## Rh-Sn compound RhSn2 in I4/mcm, No. 140, -2% biaxial strain parallel to (110)
DFT-PBEsol results
volume: 18.9 Å³ per atom
experimental value: unstrained RhSn2 (I4/mcm): volume = 19.37 Å³/atom (diffraction)

## titanium niobium chromium nitride Ti2Nb2CrN5 in R-3m, No. 166, ordered R-3m structure with 43% unlike-atom pairs
DFT-PBEsol results
calculated band gap: 0.00 eV

## W-Pt compound WPt7 in Fm-3m, No. 225
DFT (LDA) results
remark: doubtful
density of states within about 0.2 eV of the Fermi level: 1.346 states/eV per atom

## Ba-Mg-Cd compound Ba4Mg3Cd in P4/mmm, No. 123
hybrid DFT (HSE06) results
volume: 41.3 Å³ per atom

## BaSiAs2O8 in C2/m, No. 12
hybrid DFT (HSE06) results
density: 4.527 g/cm³
mean distance to the nearest neighbour: 1.776 Å
lattice constant a: 8.082 Å
lattice constant b: 5.198 Å
lattice constant c: 7.760 Å
β of the conventional cell: 94.18 °

## AlB2-type MoB2
DFT (LDA) results
volume: 8.4 Å³ per atom
experimental value: volume = 8.27 Å³/atom (diffraction)

## AuCl3 in P21/c, +2% biaxial strain in the (001) plane
HSE06@PBE results
calculated band gap: 2.48 eV

## zirconium molybdenum tungsten oxide ZrMoWO8 in Cm, No. 8, uniaxially strained by -1.5% along [010]
GW (G₀W₀@HSE06) results
calculated band gap: 5.03 eV

## zirconium platinum selenide Zr3Pt2Se10 in C2/m, No. 12
PET-OMat-S (machine-learned potential) results
remark: doubtful: it includes the strain energy of another functional's geometry
formation energy: -0.94 eV per atom

## Sb4SSeTe4 in Cm, No. 8
HSEsol results
calculated band gap: 0.67 eV

## Pt2S3Te in P-1, No. 2
rMS-RPBEl results
remark: doubtful: it includes the strain energy of another functional's geometry
energy relative to the Pm order: -13.76 meV/atom

## Ti2Co3Al in P4/mmm
DFT-PBEsol results
volume: 12.3 Å³ per atom

## hafnium zirconium nitride HfZr4N5 in I4/mmm, No. 139, +1.5% biaxial strain parallel to (110)
DFT (r2SCAN) results
volume: 12.2 Å³ per atom

## magnesium scandium oxide Mg2Sc6O in Fm-3m, No. 225, P = 4.5 GPa
PET-OMAD-S (machine-learned potential) results
volume: 18.9 Å³ per atom

## Co-Ni-Sn compound Co2NiSn in P4/mmm, No. 123
DFT (LDA) results
remark: doubtful: it relaxed to a cell whose proportions differ from the given one's by over 8%; without LO-TO splitting
highest zone-center phonon: 279 cm⁻¹

## barium manganese arsenide BaMnAs in P4/nmm, No. 129, P = 4.5 GPa
BLYP results
remark: doubtful: it relaxed to a cell whose proportions differ from the given one's by over 8%
density of states within about 0.2 eV of the Fermi level: 0.615 states/eV per atom
spin polarisation near the Fermi level: -44.74 %
largest spin moment on one atom: 2.154 μB

## Cu-In-Sn compound Cu4In3Sn3 in P3m1, No. 156
DFT-PBEsol results
volume: 19.7 Å³ per atom

## Pd3Ti3GeSi2 in Imm2, No. 44
hybrid DFT (HSE06) results
calculated band gap: 1.08 eV

## sodium calcium cobalt hydride NaCaCoH6 in F-43m, No. 216
TASK results
calculated band gap: 2.77 eV

## Pd-Cu compound PdCu4 in P42/m, No. 84, +2.4% biaxial strain parallel to (001)
MEAM (force field) results
volume: 12.1 Å³ per atom
experimental value: unstrained PdCu4 (P42/m): volume = 12.44 Å³/atom (diffraction)

## rubidium cobalt oxide RbCo3O6 in C2/m, No. 12, +2% biaxial strain in (010), no Poisson relaxation
hybrid DFT (HSE06) results
magnetic moment: 0.20 μB per atom

## AgNi3Cu2 in P-3m1
HSEsol results
remark: doubtful: the cell isn't fully relaxed
magnetic moment: 0.46 μB per atom

## Ba2CuAgSb2 in P-6m2, +1% uniaxial strain along [11-20]
DFT (r2SCAN) results
lattice constant c: 9.408 Å
density: 6.196 g/cm³
mean distance to the nearest neighbour: 3.021 Å
shortest distance from Ag to its first shell of neighbours: 2.743 Å
longest distance from Ag to its first shell of neighbours: 2.753 Å
mean transverse strain: -0.262 %

## Ni3Ag3Sn2 in P4mm
PET-OMat-S (machine-learned potential) results
remark: doubtful: it relaxed to a cell whose proportions differ from the given one's by over 8%; without LO-TO splitting
highest zone-center phonon: 207 cm⁻¹

## magnesium zinc selenide MgZnSe2 in R3m, No. 160, +1.6% biaxial strain parallel to (10-10)
PET-MAD-S 1.6+D3(BJ) (machine-learned potential) results
energy relative to the unstrained cell: 3.548 meV/atom
mean in-plane stress, positive in tension: 1.477 GPa

## Pd-Zn-In compound PdZnIn4 in P4/mmm, No. 123
DFT (LDA) results
volume: 21.0 Å³ per atom

## C4H6N4O3Se2 in P-1, No. 2
HSE06+D3 results
calculated smallest direct gap: 4.356 eV

## BaHSI in P63mc, No. 186
LAK results
remark: doubtful
hole mass (harmonic mean over directions): 4.013 m_e

## cesium sodium lithium bromide Cs2NaLi2Br5 in P1, No. 1
HSE12 results
calculated smallest direct gap: 5.790 eV

## Ta8Co2AlGa in P422, -1% biaxial strain in the (001) plane
PET-OMat-S (machine-learned potential) results
volume: 16.3 Å³ per atom

## MgSnZnSe3 in P3m1, on the lattice of CdSnZnSe3
WC results
density of states within about 0.2 eV of the Fermi level: 0.057 states/eV per atom

## C26H8Br2F14N2O4 in P-1, No. 2
mBEEF results
remark: doubtful
electron effective mass: 3.95 electron masses